Simulation summary

With PBE+U, we obtain for V2MnPb3O9 [Cmcm, no. 63] a volume of 13.8 Å³ per atom.
With SevenNet-l3i5 (machine-learned potential), we obtain for GeSiS4 [I-4] (+2% biaxial strain in the (001) plane) a volume of 24.8 Å³ per atom.
With SevenNet-l3i5 (machine-learned potential), we obtain for Ba3ZrTi2O9 [Pmm2] (at 2.5 GPa) a volume of 13.9 Å³ per atom.
With MACE-MPA-0 (machine-learned potential), we obtain for Ga2Co6Mn3Ge [P-3m1, no. 164] (uniaxially strained by -1.5% along [11-20]) a volume of 11.7 Å³ per atom.
With DFT (PBEsol), we obtain for Mg2STe [P3m1] (+1% biaxial strain in the (0001) plane) a volume of 27.8 Å³ per atom.
With SevenNet-l3i5 (machine-learned potential), we obtain for IrPdSi2 [P21/m] a volume of 14.9 Å³ per atom.
With DFT (PBEsol), we obtain for Sn2Ba3 [P43212, no. 96] a volume of 38.3 Å³ per atom.
Calculations on Pb4Te3Se [Pm-3m, no. 221] (uniaxially strained by +1% along [110]) with DFT (PBEsol) yield a volume of 32.1 Å³ per atom.
With DFT (LDA), we obtain for Bi2AlPbLi [Pmmm, no. 47] (biaxially strained by +2.4% in the (001) plane) a volume of 30.5 Å³ per atom.
With r2SCAN+D3(BJ), we obtain for GaS [P63/mmc, no. 194] (NiAs-type starting geometry) a volume of 17.6 Å³ per atom.
Calculations on Ag with DFT (PBEsol) yield a volume of 16.6 Å³ per atom. When Ag (Fm-3m) is measured, the volume is 17.06 Å³/atom (diffraction).
Calculations on Ni3PtGeSi3 [Pm, no. 6] (biaxially strained by -1.2% in the (001) plane) with DFT (PBE) yield a volume of 13.3 Å³ per atom.
With MACE-MPA-0 (machine-learned potential), we obtain for δ-WN (uniaxially strained by +1.5% along [11-20]) a volume of 9.9 Å³ per atom. As measured, unstrained WN (P-6m2) has a volume of 10.23 Å³/atom (diffraction).
Calculations on Ti2SeS [Pmm2, no. 25] (biaxially strained by +1.2% in the (010) plane) with DFT (LDA) yield a volume of 15.3 Å³ per atom.
Calculations on ZnHgS2 [Cm, no. 8] (uniaxially strained by -3% along [010]) with DFT (r2SCAN) yield a volume of 22.4 Å³ per atom.
Calculations on Pb6ZnSe7 [R-3m] with GFN1-xTB (tight binding) yield a volume of 25.5 Å³ per atom.
Calculations on NiCoHfSi2 [F222, no. 22] (ordered variant in F222) with PET-OMat-S (machine-learned potential) yield a volume of 13.4 Å³ per atom.
Calculations on ZrSiC2 [P3m1, no. 156] with PET-OMat-S+D3(BJ) (machine-learned potential) yield a volume of 13.2 Å³ per atom.
Calculations on Na [P63/mmc, no. 194] with EAM (force field) yield a volume of 43.2 Å³ per atom. Experiment gives it a volume of 37.81 Å³/atom (5 K, diffraction).
Calculations on ilmenite-type TiMgO3 (biaxially strained by +1% in the (0001) plane) with rigid-ion Morse (force field) yield a volume of 10.7 Å³ per atom. As measured, unstrained TiMgO3 (R-3) has a volume of 10.26 Å³/atom (diffraction).
Calculations on GaAl2N3 [P3m1] with DFT (PBE) yield a volume of 11.0 Å³ per atom.
With DFT (PBEsol), we obtain for CuPt-ordered In2PAs a volume of 26.6 Å³ per atom.
Calculations on TiNbN2 [C2/m] with DFT (PBEsol) yield a volume of 9.9 Å³ per atom.
With DFT (PBEsol), we obtain for Ni4ZrCe [F-43m, no. 216] (biaxially strained by -3% in the (001) plane) a volume of 13.8 Å³ per atom.